DFT results

According to HSEsol, NiPS3 [C2/m] (+1% uniaxial strain along [100]) has a total magnetic moment per atom of 0.0 μ_B/atom. At the DFT (PBEsol) level, CrNiAl$_2$ [P4/mmm] shows a bulk modulus K of 150 GPa. According to DFT (PBEsol), GdBi$_2$O$_4$Cl [P4/mmm] (-3% biaxial strain parallel to (001)) has an a of 3.751 Å, a unit cell dimension c of 9.084 Å, a density ρ of 8.764 g/cm^3, a mean distance to the closest neighbouring atom of 2.357 Å, a d$_{min}$(Bi–first shell) of 2.200 Å and a longest Bi–X distance (X = first-shell neighbor) of 2.200 Å. Measurements on unstrained GdBi2O4Cl (P4/mmm) find a = 3.876, c = 8.922 Å (powder, diffraction). According to HSE06 hybrid DFT, SrCoAl$_2$ [Cmcm] has a heat of formation of -0.1 eV per atom. According to EAM (force field), Fe$_4$Ni$_3$Pt$_2$ [Imm2] has a bulk modulus K of 175 GPa. According to HSE06 hybrid DFT, B8 magnesium telluride (+3% biaxial strain parallel to (0001)) has a computed minimum direct band gap of 1.994 eV, a directional harmonic mean hole mass ⟨1/m$_h$*⟩⁻¹ of 0.285 m_e, a total energy per atom referenced to zero strain of 15.09 meV atom⁻¹ and a mean in-plane stress σ$_∥$ (positive = tensile) of 2.959 GPa. As measured, unstrained MgTe (zincblende, F-43m) has a band gap of 3.4 eV (direct, low temperature). According to PET-OMat-S (machine-learned potential), CrPt$_4$AuP [P4/mmm] has a C44 of 38.06 GPa, a Poisson's ratio (Voigt–Reuss–Hill average) of 0.358, a polycrystalline longitudinal elastic wave velocity v$_l$ of 3.915 km s⁻¹, a transverse sound velocity v$_t$ of the polycrystalline aggregate of 1.840 km s⁻¹ and an elastic-constant Debye temperature T$_D$ of 246.1 K. At the rVV10 level, CS$_2$ (carbon disulfide) [P4$_2$/mnm] (+2.25% biaxial strain parallel to (001)) shows a computed band-gap energy of 2.7 eV. At the r2SCAN meta-GGA level, NaFeO3 [R-3] (remark: doubtful) shows a directional harmonic mean hole mass ⟨1/m$_h$*⟩⁻¹ of 3.022 m_e. At the MACE-MPA-0 (machine-learned potential) level, Cu$_6$Fe$_2$GeS$_8$ [P$\bar{4}$m2] (remark: not the ground state) shows a C44 of 43.73 GPa, a Poisson's ratio (Voigt–Reuss–Hill average) of 0.297, a polycrystalline longitudinal elastic wave velocity v$_l$ of 4.967 km s⁻¹, a transverse sound velocity v$_t$ of the polycrystalline aggregate of 2.671 km s⁻¹ and an elastic-constant Debye temperature T$_D$ of 341.6 K. At the AK13 level, B-tantalum pentoxide (under uniaxial strain of -3% in the [100] direction) (remark: doubtful) shows an electron effective mass of 1.78 m_e. According to SCAN, NiAl$_3$ (nickel trialuminide) [Pmmm] (-1.6% biaxial strain parallel to (001)) (remark: doubtful: it relaxed to a cell whose proportions differ from the given one's by over 8%) has a volume of 14 Å³/atom. At the r2SCAN meta-GGA level, TiCoIrCu [P4$_2$22] shows a heat of formation of -0.3 eV per atom. According to r2SCAN meta-GGA, V$_3$IrN [Pm$\bar{3}$m] (in the unit cell of Fe$_3$IrN) has a density of states within about 0.2 eV of the Fermi energy of 0.708 states/eV per atom. At the SOGGA level, Ta$_2$MoRu$_8$Ni [P3m1] (in the unit cell of Ta$_2$MoCo$_8$Ni) shows a density of states within about 0.4 eV of the Fermi energy of 0.900 states/eV per atom. At the rVV10 level, GeFBr [P2$_1$/m] shows a directional harmonic mean hole mass ⟨1/m$_h$*⟩⁻¹ of 0.578 m_e. At the PBEsol+U level, cubic Mn$_3$B$_7$O$_{13}$Br boracite (two-up, one-down spin sequence) shows a total magnetic moment per atom of 0.2 μ_B/atom. At the r2SCAN meta-GGA level, Lu$_2$Fe$_2$O$_3$Se$_2$ [I4/mmm] shows a total magnetic moment per atom of 0.9 μ_B/atom. At the vdW-DF3-opt1 level, ordered Sr$_{0.5}$Ca$_{0.5}$Te$_2$ [P4/nbm] (under uniaxial strain of +1.6% in the [110] direction) shows a volume of 32 Å³/atom. At the PET-OMat-S (machine-learned potential) level, Mn3Fe2Co2 [Fmmm] (+2.4% uniaxial strain along [001]) shows a total energy per atom referenced to zero strain of 4.188 meV atom⁻¹ and a σ (uniaxial, tension positive) of 5.072 GPa. At the r2SCAN+rVV10 level, Ge$_3$Si$_2$C$_3$ [P$\bar{6}$m2] shows an a of 3.417 Å, a unit cell dimension c of 14.23 Å, a density ρ of 3.577 g/cm^3 and a mean distance to the closest neighbouring atom of 1.973 Å. At the DD-r2SCANH level, SrTaSbO$_6$ [P312] shows a computed band-gap energy of 5.9 eV. According to r2SCAN meta-GGA, Ag$_2$FeCuBi$_2$O$_8$ [P$\bar{4}$] has a volume of 15 Å³/atom. According to DFT-LDA, YCoC [P4$_2$/mmc] has a total magnetic moment per atom of 0.1 μ_B/atom.